First-principles data

With r2SCAN, we obtain for cadmium incorporated on the copper sublattice (Cd(Cu)) in Al4CuPt3 (R3) (1 out of 4) a substitution energy E_sub of 1.3 eV.
Calculations on a neutral silicon interstitial (Si(i)) in α-SiZr (Pnma) (Si-rich limit, 32-atom supercell) with PBE (remark: doubtful: it includes the strain energy of another functional's geometry) yield a formation enthalpy of 4.6 eV.
With r2SCAN, we obtain for BeCuIrLi(1 1 0) (F-43m) (5.9 Å thick) a vacuum work function of 3.9 eV.
With PBE, we obtain for tetragonal HfO2(1 0 0) (5.4 Å thick) (remark: doubtful) an average distance from each atom to its closest neighbor of 2.084 Å and a smallest interatomic separation of 2.055 Å.
With PET-OMat-S (machine-learned potential), we obtain for the (11-20) surface of InAlPAs (R3m) (4.1 Å film) a surface energy per unit area of 0.5 J/m^2.
Calculations on InSe (R3m) with PBE+D3(BJ) yield an effective mass of electrons of 0.07 m0. In the lab, it shows an electron mass of 0.081 m_e (layered, along c, cyclotron resonance).
Calculations on CuLa2PdSb4 (P-4m2) with PBEsol yield a density of states within about 0.4 eV of the Fermi energy of 0.460 states/eV per atom.
Calculations on a (1 1 0)-oriented surface of periclase (MgO) (14.9 Å thick) with PBEsol yield an EA of 2.5 eV. When MgO (rocksalt, Fm-3m) is measured, the electron affinity is 0.85 eV (300 K).
Calculations on the (0001) surface of GaP (R-3m) (18.9 Å film) with r²SCAN+D3(BJ) yield a vacuum work function of 4.8 eV. In experiments on GaP (F-43m), the work function is 4.7 eV.
With PBE+D3(BJ), we obtain for an isolated sheet of MoSe4W (Pmma) (thickness of 4 layers) a harmonic mean of the directional hole effective masses of 0.857 m0.
With PBEsol, we obtain for a neutral vacancy on the sulfur sublattice (V(S)) (next to 3 Hg and 1 Zn) in HgMgS5Zn3 (Cm) (30-atom cell, chemical potentials of the pure elements) a formation enthalpy of 1.0 eV.
Calculations on Si2CGe (P3m1) with rVV10 yield a density of states within about 0.4 eV of the Fermi energy of 0.235 states/eV per atom.
Calculations on wurtzite InN(11-20) (P6_3mc) (5.4 Å thick) with PET-OMat-S (machine-learned potential) yield a surface energy per unit area of 1.3 J/m^2.
Calculations on FeNi(0 0 1) (Pmma) (17.2 Å thick) with vdW-DF2 yield a magnetic moment of 1.7 μB/atom.
Calculations on Cl substituting for Se in MnSe (C2/m) (under +2% of biaxial strain in the (11-20) plane, 1 in 18) with r2SCAN (remark: doubtful) yield a cell spin magnetic moment of 0.000 μB and a max. atomic spin moment m_s of 4.284 μB.
With PBE, we obtain for CuNi (Pm-3m) a magnetic moment of 0.1 μB/atom.